{"compound": "C16H16N2Te4", "space_group": "P-1", "method": "rVV10", "volume [Å³/atom]": 12.3}
{"compound": "trigonal ZrMgN2", "space_group": "P3m1", "method": "BLYP", "volume [Å³/atom]": 13.2}
{"compound": "tetragonal In5N3As2", "space_group": "I4/mmm", "system": "pressure: 12 GPa", "method": "r²SCAN", "volume [Å³/atom]": 15.6}
{"compound": "tetragonal TlCsSe", "space_group": "P4/nmm", "method": "SevenNet-0 (machine-learned potential)", "remark": "doubtful: it relaxed to a cell whose proportions differ from the given one's by over 8%", "volume [Å³/atom]": 39.1}
{"compound": "Sr4GaSi3", "space_group": "Pmm2", "system": "+0.5% uniaxial strain along [001]", "method": "PET-MAD-S 1.6 (machine-learned potential)", "volume [Å³/atom]": 28.6}
{"compound": "RbCrSe2O8", "space_group": "P-3", "method": "HSE", "volume [Å³/atom]": 15.8}
{"compound": "rhombohedral NiCo3AlTa", "space_group": "R3m", "method": "PET-OMat-S (machine-learned potential)", "volume [Å³/atom]": 12.2}
{"compound": "cubic SnIrZrLi", "space_group": "F-43m", "method": "GGA-PBEsol", "volume [Å³/atom]": 16.5}
{"compound": "rhombohedral PdSrCl6", "space_group": "R-3m", "method": "PET-OMat-S+D3(BJ) (machine-learned potential)", "volume [Å³/atom]": 24.9}
{"compound": "monoclinic RuTiHf2O8", "space_group": "C2/m", "method": "GGA-PBEsol", "volume [Å³/atom]": 11.4}
{"compound": "tetragonal SnCuSb2", "space_group": "I-42d", "system": "+1.5% isotropic strain within the (001) plane", "method": "SevenNet-l3i5 (machine-learned potential)", "volume [Å³/atom]": 30.1}
{"compound": "α-cristobalite GeO2", "space_group": "P41212", "expt.": "GeO2 (P42/mnm): volume 9.22 Å³/atom (diffraction)", "method": "r2SCAN-L", "volume [Å³/atom]": 14.3}
{"compound": "CaAgZnSi2", "space_group": "I-4m2", "method": "r²SCAN", "volume [Å³/atom]": 18.4}
{"compound": "pyrite-type palladium diselenide", "system": "pressure: 4 GPa", "expt.": "PdSe2 (Pbca) at ambient pressure: volume 21.20 Å³/atom (diffraction)", "method": "PET-OMAD-S (machine-learned potential)", "volume [Å³/atom]": 18.6}
{"compound": "triclinic Mn4Pt7", "space_group": "P-1", "method": "PET-OMat-S (machine-learned potential)", "remark": "not the ground state", "volume [Å³/atom]": 15.1}
{"compound": "orthorhombic Ir6Hf3LuY2", "space_group": "Immm", "method": "HSE", "volume [Å³/atom]": 18.3}